First-principles data

formula & space group & case & observed & theory & remark & result \\
\hline
NaNbN$_2$ & R$\bar{3}$m & -1% uniaxial strain along [1-100] & - & PBE & - & volume 12.0 Å³ per atom \\
Cu & Fm-3m & - & shear modulus = 46 GPa (298 K, annealed), Young's modulus = 117 GPa (hard temper), C11 = 169 GPa, C12 = 121 GPa (single crystal, 300 K) & optB86b-vdW & - & DOS within ~0.2 eV of E$_F$ 0.298 states/eV per atom; average band velocity magnitude at E$_F$ 11.05 10⁵ m/s; Hill shear modulus 53.02 GPa; Young's modulus (Voigt–Reuss–Hill average) 142.2 GPa; single-crystal elastic constant C11 185.0 GPa; single-crystal elastic constant C12 130.4 GPa \\
rutile WO$_2$ & - & - & WO2 (P21/c): volume = 11.09 Å³/atom (diffraction) & PET-OMAD-S (machine-learned potential) & - & volume 11.0 Å³ per atom \\
TiSi & Cmmm & started as Amm2 & - & MACE-MPA-0 (machine-learned potential) & - & volume 14.4 Å³ per atom \\
CsPbF2I & Pmmm & - & - & PBE & doubtful & hole conductivity effective mass (directional harmonic mean) 1.918 mₑ \\
Hf$_5$ZrN$_6$ & P$\bar{6}$2m & - & - & r²SCAN+SOC & - & DOS within ~0.4 eV of E$_F$ 0.246 states/eV per atom \\
La$_2$Ru$_3$Pt$_3$B$_4$ & P6/mmm & - & - & PBE & - & DOS within ~0.4 eV of E$_F$ 0.484 states/eV per atom \\
SiGe & P$\bar{6}$m2 & -1% biaxial strain in the (10-10) plane & - & GFN1-xTB (tight binding) & - & volume 22.9 Å³ per atom \\
ZnSiSe3 & - & sheet & - & PBEsol & doubtful & vacuum work function 5.07 eV \\
SnSO$_5$ & Pnma & - & - & PBE & - & softest optical mode frequency at q = 0 (negative if unstable) -215.4 cm-1 \\
ZrTaC$_2$ & R$\bar{3}$m & - & - & PBEsol & - & volume 11.8 Å³ per atom \\
Zr$_4$WC$_5$ & R$\bar{3}$m & +2.4% uniaxial strain along [0001] & - & RPBE & - & DOS within ~0.2 eV of E$_F$ 0.222 states/eV per atom \\
Zr2GeSiO8 & R3m & at 6 GPa & - & rigid-ion Morse (force field) & - & volume 24.2 Å³ per atom \\
GeSi$_2$N$_4$ & R3m & - & - & PBEsol & - & calculated minimum vertical band gap 2.589 eV \\
Hf2Ti7 & Amm2 & +1% uniaxial strain along [100] & - & SCAN & - & calculated E$_{gap}$ 0.00 eV \\
CdGeP$_2$ & R3m & - & CdGeP2 (I-42d): formation enthalpy = -97.2 kJ/mol & PBEsol & - & ΔH$_f$ 0.04 eV atom⁻¹ \\